{"compound": "KAcCl4", "space_group": "P4/mmm", "method": "DFT-PBEsol", "calculated max. energy gap near EF [eV]": 4.458, "calculated ε(lowest unoccupied) − ε(highest occupied) [eV]": 4.458}
{"compound": "hafnium germanate (HfGeO4)", "space_group": "Cmmm", "system": "neutral O vacancy (V_O) (next to 1 Ge and 2 Hf), 24-atom supercell", "method": "DFT-PBEsol", "calculated max. energy gap near EF [eV]": 1.756, "calculated ε(lowest unoccupied) − ε(highest occupied) [eV]": 1.756}
{"compound": "M-type yttrium orthotantalate", "method": "DD-r2SCANH", "calculated max. energy gap near EF [eV]": 6.452, "calculated ε(lowest unoccupied) − ε(highest occupied) [eV]": 6.452, "expt.": "band gap = 5.0 eV (transmittance)"}
{"compound": "BeCsBr3", "space_group": "R3m", "system": "neutral Cs vacancy (V_Cs), 35-atom supercell", "method": "hybrid DFT (HSE06)", "calculated max. energy gap near EF [eV]": 5.519, "calculated ε(lowest unoccupied) − ε(highest occupied) [eV]": 0.000}
{"compound": "strontium dialuminate (SrAl4O7)", "space_group": "C2/c", "system": "substitutional K impurity at the Sr site (K_Sr), on 1 of 4 sublattice sites", "method": "r2SCANh", "calculated max. energy gap near EF [eV]": 4.355, "calculated ε(lowest unoccupied) − ε(highest occupied) [eV]": 1.265, "total magnetic moment per cell [μB]": 1, "maximum atom-resolved spin moment [μB]": 0.485, "expt.": "SrAl4O7 (C2/c): optical gap = 5.11 eV (powder, doped with 15% Dy3+, combustion synthesis, UV absorption)"}
{"compound": "Al5In2As6Sb", "space_group": "Cm", "system": "neutral As-on-In antisite (As_In) (next to 1 As and 3 Sb), 42-atom supercell", "method": "EV93", "calculated max. energy gap near EF [eV]": 0.683, "calculated ε(lowest unoccupied) − ε(highest occupied) [eV]": 0.683}
{"compound": "Zn8S4Se3Te", "space_group": "P3m1", "system": "substitutional P impurity at the S site (P_S) (site 3 of 4), on 1 of 12 sublattice sites", "method": "DFT-PBEsol", "calculated max. energy gap near EF [eV]": 0.843, "calculated ε(lowest unoccupied) − ε(highest occupied) [eV]": 0.000}
{"compound": "Ti3PbO7", "space_group": "P21/m", "system": "substitutional Li impurity at the Pb site (Li_Pb), on 1 of 4 sublattice sites", "method": "hybrid DFT (HSE06)", "remark": "doubtful: a hybrid seldom loses a moment, so this one has probably kept a false state from its start", "calculated max. energy gap near EF [eV]": 2.591, "calculated ε(lowest unoccupied) − ε(highest occupied) [eV]": 0.000, "total magnetic moment per cell [μB]": 0.000, "maximum atom-resolved spin moment [μB]": 0.000}
{"compound": "ordered CdS0.25Se0.75", "space_group": "Amm2", "system": "neutral Se interstitial (Se_i), 32-atom supercell", "method": "HSE12", "calculated max. energy gap near EF [eV]": 1.790, "calculated ε(lowest unoccupied) − ε(highest occupied) [eV]": 1.790}
{"compound": "NbTaO5", "space_group": "P2/m", "system": "neutral Ta-on-Nb antisite (Ta_Nb), 28-atom supercell", "method": "hybrid DFT (HSE06)", "calculated max. energy gap near EF [eV]": 3.434, "calculated ε(lowest unoccupied) − ε(highest occupied) [eV]": 3.434}
{"compound": "Ge2SSe3", "space_group": "Cm", "method": "r2SCAN+rVV10", "calculated max. energy gap near EF [eV]": 1.408, "calculated ε(lowest unoccupied) − ε(highest occupied) [eV]": 1.408}
{"compound": "Al5Ga2InN8", "space_group": "P3m1", "method": "GAM", "calculated max. energy gap near EF [eV]": 1.598, "calculated ε(lowest unoccupied) − ε(highest occupied) [eV]": 1.598}
{"compound": "wurtz-stannite GaCd2AgS4", "method": "evGW0@r2SCAN", "calculated max. energy gap near EF [eV]": 2.133, "calculated ε(lowest unoccupied) − ε(highest occupied) [eV]": 2.133, "expt.": "optical gap = 2.15 eV (orthorhombic, 300 K)"}
{"compound": "Zn5Mg3Se4Te4", "space_group": "Pm", "system": "substitutional Li impurity at the Zn site (Li_Zn) (site 1 of 5), on 1 of 10 sublattice sites", "method": "DFT (r2SCAN)", "calculated max. energy gap near EF [eV]": 1.641, "calculated ε(lowest unoccupied) − ε(highest occupied) [eV]": 0.000}
{"compound": "BiTeO4", "space_group": "Cc", "system": "neutral O vacancy (V_O) (site 8 of 8), 24-atom supercell", "method": "DFT (r2SCAN)", "calculated max. energy gap near EF [eV]": 2.145, "calculated ε(lowest unoccupied) − ε(highest occupied) [eV]": 2.145}
{"compound": "manganese fluorotitanate (MnTiF6)", "space_group": "R-3", "method": "r2SCAN+rVV10", "calculated max. energy gap near EF [eV]": 1.762, "calculated ε(lowest unoccupied) − ε(highest occupied) [eV]": 1.762}